formula & symmetry & system & theory & remark & result & experiment \\
\hline
ZnAlAsS & R3m & - & r2SCAN & - & direction-averaged hole mass m_h (harmonic mean) 0.305 m_0 & - \\
chalcopyrite CdGeP2 & I-42d & - & SCAN & - & V/N 22.4 Å³ per atom & volume 22.15 Å³/atom (diffraction) \\
As3AlN4 & R3m & - & MACE-MPA-0 (machine-learned potential) & - & lowest optical phonon frequency at Γ (imaginary shown as negative) -28.05 cm^-1 & - \\
Zn4N2BrI & R-3m & - & PBEsol & without LO-TO splitting & highest Γ-point phonon frequency 400 cm^-1 & - \\
Hf3TaPd2Sb6 & Fmm2 & - & HSE06 & - & N(E) within ~0.4 eV of E_F 0.382 states/eV per atom; enthalpy of mixing ΔH_mix from the P-4m2 end members Ta2PdSb3 and Hf2PdSb3 2.522 meV/atom & - \\
AlSnSe2 & I4/mcm & - & HSE06 & - & computed VBM–CBM gap 0.00 eV & - \\
MgCd3Zn2Se6 & P3m1 & - & TM & - & direction-averaged hole mass m_h (harmonic mean) 0.355 m_0 & - \\
CsAuCdTe2 & Cmme & - & HSE06 & - & enthalpy of formation -0.72 eV per atom & - \\
CaZn2 & Imma & - & PBEsol & - & N(E) within ~0.2 eV of E_F 0.516 states/eV per atom; directionally averaged bare plasma frequency 4.559 eV; directionally averaged resistivity–mean free path product 15.02 10⁻¹⁶ Ω m² & - \\
InGa3P3Sb & R3m & same cell size and shape as InAl3P3Sb & vdW-DF-cx & - & computed VBM–CBM gap 0.00 eV & - \\
TaNbIr4Al6 & I4/mmm & - & HSE06 & - & enthalpy of formation -0.90 eV per atom & - \\
LiSn2Cl5 & P1 & - & SevenNet-0 (machine-learned potential) & without LO-TO splitting & highest Γ-point phonon frequency 271 cm^-1 & - \\
Ca2AuZn2 & Immm & - & PBEsol & - & lowest optical phonon frequency at Γ (imaginary shown as negative) 60.73 cm^-1; electron-phonon interaction constant lambda 0.368; mean free path l_e of conduction electrons at 300 K 7.303 nm & - \\
LaYMn2Fe2P4 & C222 & - & MACE-MPA-0 (machine-learned potential) & - & enthalpy of formation -0.98 eV per atom & - \\
lithium metaborate & Cc & - & PBEsol & - & lowest optical phonon frequency at Γ (imaginary shown as negative) 75.95 cm^-1; average high-frequency dielectric constant 2.576; long-wavelength refractive index n_∞ averaged over polarisation directions 1.605 & - \\
Ba2LuPO6 & Fm-3m & - & LDA & - & computed minimum direct band gap 4.359 eV & - \\
TaMoSe2Te2 & P3m1 & -0.8% biaxial strain in the (0001) plane & r2SCAN+rVV10 & without LO-TO splitting & highest Γ-point phonon frequency 317 cm^-1 & - \\
Ti3Nb3W2Al4 & I4/mmm & - & TPSS & - & enthalpy of formation -0.22 eV per atom & - \\
SnSi5C6 & P3m1 & - & r2SCAN & - & direction-averaged hole mass m_h (harmonic mean) 0.607 m_0 & - \\
PdP2S6 & Pmna & - & r2SCANh & - & computed VBM–CBM gap 2.03 eV & - \\
AgCuTl2S4 & I-42m & +3.6% (001) biaxial strain & PBEsol & - & V/N 23.6 Å³ per atom & - \\
Zn2SSe & P3m1 & +2.25% uniaxial deformation along [0001] & AM05 & - & total energy per atom referenced to zero strain 3.256 meV/atom; σ_uniaxial (tensile > 0) 2.306 GPa & - \\
Ag2HfI6 & R-3 & - & r2SCAN+D3(BJ) & doubtful & electron effective mass 0.94 m_0 & - \\
Fr2PbCl4 & I4/mmm & - & r2SCAN+SOC & - & V/N 40.5 Å³ per atom & - \\